{"formula": "D019 Ir3Mo", "xc": "GGA-PBE", "calculated bandgap energy [eV]": 0.00}
{"formula": "CaSn2F6", "sg": "P-1", "xc": "r2SCAN+rVV10", "calculated bandgap energy [eV]": 3.66}
{"formula": "F2Pb", "sg": "No. 189", "xc": "r2SCANh", "calculated bandgap energy [eV]": 4.36, "experimental value": "F2Pb (Fm-3m): band gap = 5.84 eV (298 K, reflectance)"}
{"formula": "Bi2O7Si2", "sg": "No. 2", "xc": "G0W0 with spin-orbit coupling", "calculated bandgap energy [eV]": 5.15}
{"formula": "F3Rb", "sg": "No. 166", "xc": "DD-r2SCANH with spin-orbit coupling", "calculated bandgap energy [eV]": 7.61}
{"formula": "MgNaPt2Zn4", "sg": "No. 123", "xc": "r²SCAN", "calculated bandgap energy [eV]": 0.00}
{"formula": "BePtSc", "sg": "No. 194", "case": "NM calculation", "xc": "r²SCAN", "calculated bandgap energy [eV]": 0.00}
{"formula": "BiFO2Pb", "sg": "No. 2", "xc": "r²SCAN", "calculated bandgap energy [eV]": 2.60}
{"formula": "AgGa2NaO4", "sg": "No. 82", "xc": "HSE", "calculated bandgap energy [eV]": 2.46}
{"formula": "SrPS3", "sg": "P21/c", "xc": "HSE", "calculated bandgap energy [eV]": 4.27}
{"formula": "Li2PbTiO4", "sg": "I-42m", "xc": "r²SCAN", "calculated bandgap energy [eV]": 3.71}
{"formula": "HfIrSb", "sg": "Pnma", "xc": "HSE", "calculated bandgap energy [eV]": 0.00}
{"formula": "Ba2FeO4", "sg": "P21/c", "xc": "r2SCAN+U", "calculated bandgap energy [eV]": 1.22}
{"formula": "Cs2S3Sn", "sg": "No. 12", "xc": "DD-r2SCANH with spin-orbit coupling", "calculated bandgap energy [eV]": 4.74}
{"formula": "BaCaS4Sn", "sg": "No. 40", "xc": "GGA-PBE", "calculated bandgap energy [eV]": 2.48}
{"formula": "Ag2PdCl5", "sg": "P-1", "xc": "HSE", "calculated bandgap energy [eV]": 0.63}
{"formula": "F5ScSr", "sg": "No. 15", "xc": "DD-r2SCANH with spin-orbit coupling", "calculated bandgap energy [eV]": 12.78}
{"formula": "SrPbHf2O6", "sg": "Imm2", "xc": "r2SCAN+rVV10", "calculated bandgap energy [eV]": 3.92}
{"formula": "Al2CNOSc", "sg": "No. 166", "xc": "GW (G0W0 from HSE06)", "calculated bandgap energy [eV]": 1.64}
{"formula": "Bi2Se3", "sg": "No. 12", "xc": "HSE06+D3", "calculated bandgap energy [eV]": 1.28, "experimental value": "Bi2Se3 (R-3m): band gap = 0.3 eV (298 K)"}
{"formula": "chalcopyrite ZnGeAs2", "sg": "I-42d", "xc": "HSE", "calculated bandgap energy [eV]": 0.87, "experimental value": "band gap = 1.15 eV"}
{"formula": "AsCd3I3", "sg": "No. 156", "xc": "HSE", "calculated bandgap energy [eV]": 0.36}
{"formula": "NaSbSe2", "sg": "No. 2", "case": "start: r²SCAN", "xc": "GW (G0W0 from r2SCAN)", "calculated bandgap energy [eV]": 1.56, "experimental value": "NaSbSe2 (Fm-3m): band gap = 1.3 eV (298 K, approximate)"}
{"formula": "SrZn2OS2", "sg": "Imm2", "xc": "HSE", "calculated bandgap energy [eV]": 3.61}